First-principles data

In the lab, unstrained Au (Fm-3m) shows a density of 19.3 g/cm³ (pure).
Task: estimate the PBEsol result for fcc gold (-1.5% (110) biaxial strain).
Answer: density 19.27 g/cm³, mean distance to the nearest neighbour 2.843 Å, shortest distance from Au to its first shell of neighbours 2.843 Å, longest distance from Au to its first shell of neighbours 2.970 Å and strain normal to the (110) plane 2.897 %

Task: estimate the PBEsol result for cubic antiperovskite Ca3NSb (-1.6% axial strain in the [001] direction).
Answer: density 3.878 g/cm³, mean distance to the nearest neighbour 2.583 Å, shortest distance from Ca to its first shell of neighbours 2.363 Å, longest distance from Ca to its first shell of neighbours 2.408 Å and mean transverse strain 0.258 %

As measured, TaC (cubic, Fm-3m) has a density of 14.65 g/cm³ (single crystal, 298 K).
Q: What does r2SCAN give for tantalum(IV) carbide (P-62m)?
A: The density is 13.22 g/cm³, the mean distance to the nearest neighbour is 2.162 Å, the lattice constant a is 5.291 Å, the lattice constant c is 2.998 Å and the mean distance from the C site to its 5 nearest neighbours is 2.187 Å.

Experiment gives unstrained GaAs (cubic, F-43m) a density of 5307 kg/m³ (single crystal).
Q: What does PBEsol give for zincblende gallium monoarsenide (+1.5% (001) biaxial strain)?
A: The density is 5.210 g/cm³, the mean distance to the nearest neighbour is 2.465 Å, the shortest distance from As to its first shell of neighbours is 2.465 Å and the longest distance from As to its first shell of neighbours is 2.465 Å.

In experiments on AlCu2Zr (Fm-3m), a = 6.216 Å.
Q: What does PBEsol give for L21 AlCu2Zr?
A: The density is 6.917 g/cm³, the mean distance to the nearest neighbour is 2.674 Å, the lattice constant a is 6.176 Å and the mean distance from the Al site to its 8 nearest neighbours is 2.674 Å.

Q: What does PBEsol give for ZrVC2 (P4/mmm)?
A: The density is 6.376 g/cm³, the mean distance to the nearest neighbour is 2.188 Å, the lattice constant a is 3.145 Å, the lattice constant c is 4.377 Å and the mean distance from the V site to its 6 nearest neighbours is 2.212 Å.

As measured, TiRu (Pm-3m) has a = 3.07 Å (B2).
Q: What does PBEsol give for B2 TiRu (Pm-3m)?
A: The density is 8.758 g/cm³, the mean distance to the nearest neighbour is 2.637 Å, the lattice constant a is 3.045 Å and the mean distance from the Ti site to its 8 nearest neighbours is 2.637 Å.

In experiments on LuLiO2 (I41/amd), a = 4.37, c = 9.9 Å (tetragonal, powder).
Q: What does r2SCAN give for LuLiO2 (I41/amd)?
A: The density is 7.489 g/cm³, the mean distance to the nearest neighbour is 2.196 Å, the lattice constant a is 4.366 Å, the lattice constant c is 9.951 Å and the mean distance from the Lu site to its 6 nearest neighbours is 2.214 Å.

Experimentally, CdSe (hexagonal, P63mc) has a density of 5.655 g/cm³ (single crystal, 298 K).
Q: What does r2SCAN give for rocksalt cadmium(II) selenide?
A: The density is 6.880 g/cm³, the mean distance to the nearest neighbour is 2.848 Å, the lattice constant a is 5.696 Å and the mean distance from the Se site to its 6 nearest neighbours is 2.848 Å.

Q: What does PBEsol give for beryllium tungstate (F-43m)?
A: The density is 3.552 g/cm³, the mean distance to the nearest neighbour is 1.641 Å, the lattice constant a is 7.831 Å and the mean distance from the W site to its 4 nearest neighbours is 1.777 Å.

Q: What does PBEsol give for RbKBr2 (P4/mmm)?
A: The density is 3.118 g/cm³, the mean distance to the nearest neighbour is 3.358 Å, the mean distance from K to its 6 nearest neighbours is 3.358 Å and the mean distance from Rb to its 6 nearest neighbours is 3.358 Å.

Q: What does r2SCAN give for Ru3Al2Ti (P4/mmm)?
A: The density is 8.193 g/cm³, the mean distance to the nearest neighbour is 2.604 Å, the lattice constant a is 3.027 Å, the lattice constant c is 8.958 Å and the mean distance from the Al site to its 14 nearest neighbours is 2.777 Å.

Task: estimate the PBEsol result for Al2YN3 (P-3m1).
Answer: density 4.980 g/cm³, mean distance to the nearest neighbour 2.138 Å, lattice constant a 3.081 Å, lattice constant c 7.497 Å and mean distance from the Y site to its 6 nearest neighbours 2.314 Å

Experiment gives BiNaSe2 (NaCl type, disordered cations, Fm-3m) a density of 6.4 g/cm³ (powder, pycnometer).
Task: estimate the PBEsol result for BiNaSe2 (R-3m).
Answer: density 6.133 g/cm³, mean distance to the nearest neighbour 2.958 Å, lattice constant a 4.168 Å, lattice constant c 21.06 Å and mean distance from the Bi site to its 6 nearest neighbours 2.937 Å

Experimentally, unstrained ZnO (zincite, P63mc) has a density of 5.68 g/cm³ (specific gravity).
Q: What does PBEsol give for zinc monoxide (F-43m) (-1.2% axial strain in the [110] direction)?
A: The density is 5.754 g/cm³, the mean distance to the nearest neighbour is 1.968 Å, the shortest distance from Zn to its first shell of neighbours is 1.968 Å, the longest distance from Zn to its first shell of neighbours is 1.969 Å and the mean transverse strain is 0.448 %.

Q: What does PBEsol give for IrRu3 (P-6m2)?
A: The density is 15.24 g/cm³, the mean distance to the nearest neighbour is 2.630 Å, the lattice constant a is 2.700 Å, the lattice constant c is 8.550 Å and the mean distance from the Ir site to its 12 nearest neighbours is 2.689 Å.